DFT results

| compound | space group | case | theory | remark | result | experiment |
|---|---|---|---|---|---|---|
| Sn4Ge3C | P-43m | - | GGA-PBE | doubtful | density of electronic states g(E) within roughly 0.2 eV on either side of the Fermi level 0.135 states/eV per atom | - |
| Ta₂PbSiGe₄ | P-42m | (001) biaxial strain, ε = -1% | GGA-PBE | - | density of electronic states g(E) within roughly 0.2 eV on either side of the Fermi level 0.683 states/eV per atom; total energy per atom referenced to zero strain 0.743 meV per atom; ⟨σ_∥⟩ (tension positive) -0.423 GPa | - |
| SnTiO₂Te | Pmm2 | - | r²SCAN | - | density of electronic states g(E) within roughly 0.2 eV on either side of the Fermi level 0.066 states/eV per atom | - |
| MnFeCo3Ni3 | P-4m2 | - | r2SCAN+rVV10 | - | density of electronic states g(E) within roughly 0.2 eV on either side of the Fermi level 0.734 states/eV per atom; spin polarization near the Fermi level -60.57 %; largest on-site spin moment 3.437 μ_B | - |
| HfNbTi₂Si₄ | Pmmm | - | GGA-PBEsol | - | density of electronic states g(E) within roughly 0.2 eV on either side of the Fermi level 0.568 states/eV per atom | - |
| Ti₂MoPtSi₄ | Pm | (001) biaxial strain, ε = +1% | WC | - | density of electronic states g(E) within roughly 0.2 eV on either side of the Fermi level 0.684 states/eV per atom | - |
| rocksalt indium arsenide | Fm-3m | (111) biaxial strain, ε = +0.8% | r²SCAN | - | density of electronic states g(E) within roughly 0.2 eV on either side of the Fermi level 0.544 states/eV per atom; mean carrier speed at the Fermi energy 7.922 10⁵ m/s; total energy per atom referenced to zero strain 1.024 meV per atom; ⟨σ_∥⟩ (tension positive) 0.823 GPa | - |
| Ta₂NbCrV₂C₄ | Pm | at the lattice parameters of Ta₂HfNbV₂C₄ | AM05 | - | density of electronic states g(E) within roughly 0.2 eV on either side of the Fermi level 0.606 states/eV per atom; largest on-site spin moment 0.004 μ_B | - |
| D023 titanium trialuminide | - | - | r2SCAN+rVV10 | - | density of electronic states g(E) within roughly 0.2 eV on either side of the Fermi level 0.320 states/eV per atom | - |
| Ge₂Si₅C | Pmm2 | sheared by +5.4% between the [010] and [001] axes | PBE+rVV10L | - | density of electronic states g(E) within roughly 0.2 eV on either side of the Fermi level 0.059 states/eV per atom | - |
| α-MnS | Fm-3m | at 3 GPa | GGA-PBE | not the ground state | density of electronic states g(E) within roughly 0.2 eV on either side of the Fermi level 0.570 states/eV per atom; mean carrier speed at the Fermi energy 5.657 10⁵ m/s; spin polarization near the Fermi level -14.85 %; largest on-site spin moment 3.972 μ_B; direction-averaged ω_p 5.803 eV; bulk resistivity × MFP, directional mean 9.131 10⁻¹⁶ Ω m² | MnS (α, Fm-3m) at ambient pressure: ordered moment 5 μB (for Mn, 4.2 K) |
| NbWS2Se2 | P3m1 | +3% biaxial strain in the (0001) plane, other dimensions held | DFT-LDA | - | density of electronic states g(E) within roughly 0.2 eV on either side of the Fermi level 0.499 states/eV per atom | - |
| CoCuSi4 | R-3m | - | r²SCAN | - | density of electronic states g(E) within roughly 0.2 eV on either side of the Fermi level 0.254 states/eV per atom | - |
| Ru₅Pt₃ | P-6m2 | (0001) biaxial strain, ε = +0.8% | PBEsol+SOC | - | density of electronic states g(E) within roughly 0.2 eV on either side of the Fermi level 1.127 states/eV per atom | - |
| rock-salt TiN | Fm-3m | +0.8% biaxial strain in the (111) plane | SCAN | - | density of electronic states g(E) within roughly 0.2 eV on either side of the Fermi level 0.402 states/eV per atom; mean carrier speed at the Fermi energy 7.354 10⁵ m/s | - |
| HfMoSeTe₃ | P3m1 | (0001) biaxial strain, ε = +1% | rev-vdW-DF2 | - | density of electronic states g(E) within roughly 0.2 eV on either side of the Fermi level 0.261 states/eV per atom; total energy per atom referenced to zero strain 1.485 meV per atom; ⟨σ_∥⟩ (tension positive) 1.099 GPa | - |
| WSiC₂ | R3m | uniaxial strain ε = +2.25% along [0001] | r²SCAN | - | density of electronic states g(E) within roughly 0.2 eV on either side of the Fermi level 0.393 states/eV per atom; mean carrier speed at the Fermi energy 3.426 10⁵ m/s | - |
| MnNiAl₂ | P4/mmm | - | GGA-PBE | - | density of electronic states g(E) within roughly 0.2 eV on either side of the Fermi level 0.450 states/eV per atom; mean carrier speed at the Fermi energy 4.447 10⁵ m/s; spin polarization near the Fermi level -22.34 %; largest on-site spin moment 2.198 μ_B | - |
| ordered Ta₀.₅Nb₀.₅P | Pmm2 | sheared by +3.6% between the [001] and [010] axes | GGA-PBEsol | - | density of electronic states g(E) within roughly 0.2 eV on either side of the Fermi level 0.185 states/eV per atom; total energy per atom referenced to zero strain 13.07 meV per atom; shear stress τ 7.454 GPa | - |
| gold | - | - | GGA-PBE | - | density of electronic states g(E) within roughly 0.2 eV on either side of the Fermi level 0.291 states/eV per atom; mean carrier speed at the Fermi energy 13.29 10⁵ m/s; VRH shear modulus G 18.62 GPa; VRH-averaged elastic modulus E 53.49 GPa; elastic constant C11 154.9 GPa; elastic constant C12 133.0 GPa | shear modulus 27.6 GPa (fcc, 293 K), Young's modulus 78 GPa (isotropic), C11 186 GPa (fcc, single crystal, 298 K), C12 157 GPa (fcc) |
| L12 Ni₃Fe | Pm-3m | - | GGA-PBEsol | - | density of electronic states g(E) within roughly 0.2 eV on either side of the Fermi level 0.733 states/eV per atom; mean carrier speed at the Fermi energy 3.278 10⁵ m/s; spin polarization near the Fermi level -58.89 %; VRH shear modulus G 110.9 GPa; VRH-averaged elastic modulus E 286.1 GPa; elastic constant C11 318.1 GPa | C11 250.8 GPa (rectangular parallelepiped resonance) |
| WNbS₄ | P-6m2 | - | DFT-LDA | - | density of electronic states g(E) within roughly 0.2 eV on either side of the Fermi level 0.416 states/eV per atom | - |
| rocksalt lanthanum monosulfide | Fm-3m | (001) biaxial strain, ε = +2% | r²SCAN | - | density of electronic states g(E) within roughly 0.2 eV on either side of the Fermi level 0.580 states/eV per atom; mean carrier speed at the Fermi energy 6.926 10⁵ m/s; total energy per atom referenced to zero strain 12.99 meV per atom; ⟨σ_∥⟩ (tension positive) 3.904 GPa | - |
| Pb2TiRuO6 | P4/mmm | - | r²SCAN | - | density of electronic states g(E) within roughly 0.2 eV on either side of the Fermi level 0.146 states/eV per atom; spin polarization near the Fermi level -75.70 % | - |